DFT results

HfSnS3Se (Cm), -1.6% uniaxial strain along [010] by LDA → mean density of states in a window of roughly ±0.2 eV centred on E_F 0.168 states/eV per atom
CrB2 (R-3m) by r²SCAN → mean atomic volume 8 Å³ per atom [observed: CrB2 (P6/mmm): volume = 7.82 Å³/atom (diffraction)]
barium tin oxide (BaSnO3) (R-3, #148) by HSE06 → computed band-gap energy 4.5 eV [observed: BaSnO3 (Pm-3m): band gap = 3.15 eV (powder, diffuse reflectance)]
Nb3Ru (Pm-3n), +0.5% uniaxial strain along [111] by r2SCAN+rVV10 → mean density of states in a window of roughly ±0.2 eV centred on E_F 0.663 states/eV per atom, energy difference ΔE with respect to the unstrained lattice 0.215 meV/atom, uniaxial normal stress (compression negative) 0.826 GPa
SnGd3N (Pm-3m, #221) by optPBE-vdW → net magnetic moment μ 4.2 μB/atom
C4MnNS5 (C2/c, #15), pressure: 4 GPa by HLE17 → computed minimum direct band gap 1.156 eV
Ni2RuW (I4/mmm, #139) by PET-OMat-S (machine-learned potential) → mean atomic volume 13 Å³ per atom
Ga6Co5V (Immm, #71), +3% (010) biaxial strain by SevenNet-l3i5 (machine-learned potential) → mean atomic volume 12 Å³ per atom
SnInCu (P4mm, #99), pressure: 2 GPa by SCAN → mean atomic volume 20 Å³ per atom
Cu2SiSe3 (Cc), +2.25% biaxial strain in the (010) plane by MACE-MPA-0+D3(BJ) (machine-learned potential) → mean atomic volume 21 Å³ per atom
Al2ZnCo (Cmcm, #63) by r²SCAN → mean atomic volume 14 Å³ per atom
CuRu4Ta3 (Pmmm, #47), ε_[001] = -2%, uniaxial by r²SCAN → mean density of states in a window of roughly ±0.2 eV centred on E_F 0.301 states/eV per atom, energy difference ΔE with respect to the unstrained lattice 4.750 meV/atom, uniaxial normal stress (compression negative) -4.617 GPa
Fe3MnN4 (Amm2, #38) by r²SCAN → mean atomic volume 9 Å³ per atom
ordered PbSr0.5Ca0.5Te2 (P2/m, #10) by HSE06 → computed band-gap energy 2.1 eV
Al3Ir7 (C2/m, #12) by MACE-MPA-0 (machine-learned potential) → bulk elastic modulus 304 GPa
FeNaCs2Br6 (Fm-3m, #225) by PBEsol (remark: not the ground state) → shear sound speed (polycrystalline) 1.521 km/s, Debye temperature (elastic) 159.5 K